First-principles data

Within B3PW91, orthorhombic zinc germanium nitride is found to have a calculated band gap of 3.6 eV. As measured, ZnGeN2 (Pna21) has a band gap of 3.3 eV (orthorhombic).
Ti3Mo3Ge2Si in P-62m (-2% uniaxial strain along [0001]) was studied in mBEEF, where its calculated band gap equals 0.0 eV.
ordered Ag₂Te₀.₅Se₀.₅ in #99 was studied in SCAN+rVV10, where its calculated band gap equals 0.5 eV.
intermetallic Sc₃ZrSn₂ in #115 was studied in HSEsol+SOC, where its calculated band gap equals 0.0 eV.
Within mTASK, the rubidium silver aluminum iodide Rb₂AgAlI₆ in #225 is found to have a calculated band gap of 1.4 eV.
YKSSe in #160 was studied in LAK, where its calculated band gap equals 2.7 eV.
Within vdW-DF-C09, intermetallic MoW₃Ir₂Cu₂ in #21 is found to have a calculated band gap of 0.0 eV.
ScCd3AlO6 in R3m was studied in hybrid DFT (HSE06), where its calculated band gap equals 2.1 eV.
rubidium dichloroiodide in #166 was studied in HISS, where its calculated band gap equals 3.7 eV.
lithium orthotantalate in #12 (-2% biaxial strain in the (001) plane) was studied in DFT (LDA), where its calculated band gap equals 2.4 eV. As measured, unstrained Li3TaO4 (alloy, Fm-3m) has a band gap of 4.65 eV.
Sn₃Ge₄C in #156 (+2% uniaxial strain along [0001]) was studied in vdW-DF3-opt1, where its calculated band gap equals 0.0 eV.
Within DD-r2SCANH, Y₂CN₂O₂ in #194 (+2.25% uniaxial strain along [0001], other dimensions held) is found to have a calculated band gap of 6.2 eV.
Within DFT (r2SCAN), ordered In₀.₇₅Ga₀.₂₅Sb in #121 (remark: doubtful: the gap is so narrow that the bands may be crossed or inverted) is found to have a calculated band gap of 0.1 eV.
Within hybrid DFT (HSE06), the scandium zinc oxide Sc₂ZnO₄ in #160 (at 8 GPa) is found to have a calculated band gap of 4.5 eV.
1T-HfSe2 in P-3m1 was studied in HSEsol, where its calculated band gap equals 1.1 eV. In the lab, it shows a band gap of 1.1 eV.
Within SCAN+rVV10, intermetallic RuGa₂ in #70 (+2.25% biaxial strain in the (001) plane, other dimensions held) is found to have a calculated band gap of 0.4 eV. Experimentally, unstrained RuGa2 (Fddd) has an optical gap of 0.85 eV (298 K).